Calculations on Cu7HgS6Te2 in P3m1 with SevenNet-0 (machine-learned potential) yield a formation energy of -0.12 eV per atom.
In experiments on CdS (F-43m), the formation enthalpy is -148 kJ/mol (give or take 0.022, at 298 K, by oxide melt solution calorimetry). Calculations on hawleyite (cadmium monosulfide) with PBE+D3(BJ) yield a formation energy of -0.70 eV per atom.
With PBEsol, we obtain for Th2CeO6 in Immm (+1.6% uniaxial strain along [001], other dimensions held) a calculated band gap of 1.89 eV.
Calculations on InAlPSb in R3m (-1% uniaxial strain along [11-20]) with PBE (remark: without LO-TO splitting) yield a highest zone-center phonon of 398 cm⁻¹.
Calculations on Al2Pt4IrMn in R-3m with PBE yield a density of states within about 0.2 eV of the Fermi level of 0.586 states/eV per atom, a spin polarisation near the Fermi level of 6.89 % and a largest spin moment on one atom of 3.529 μB.
Calculations on Al6InP2Sb5 in R3m with LDA yield a volume of 26.5 Å³ per atom.
Calculations on Nb2Ge3C5 in R3m with PET-OMAD-S (machine-learned potential) yield a formation energy of 0.39 eV per atom.
Calculations on InCd2As in P6_3/mmc (pressurized to 2 GPa) with PBE yield a density of states within about 0.2 eV of the Fermi level of 0.346 states/eV per atom.
Calculations on ordered Mg0.5Zn0.5Se in P3m1 (biaxially strained by +1.6% in the (0001) plane, cell otherwise fixed) with PET-OMAD-S+D3(BJ) (machine-learned potential) (remark: without LO-TO splitting) yield a highest zone-center phonon of 290 cm⁻¹.
Calculations on PbGe in F-43m with LDA (VWN) yield a density of states within about 0.2 eV of the Fermi level of 0.174 states/eV per atom and a mean Fermi velocity of 8.431 10⁵ m/s.
In experiments on SiO2 (amorphous), the electron mass is 0.5 m_e (film, tunnelling effective mass, thermally grown thin oxide, Fowler-Nordheim tunnelling). Calculations on SiO2 in I-4m2 with PBEsol yield an electron effective mass of 0.63 electron masses.
Calculations on Ga2NiLa in Cmmm (pressurized to 6 GPa) with r²SCAN yield a calculated band gap of 0.00 eV.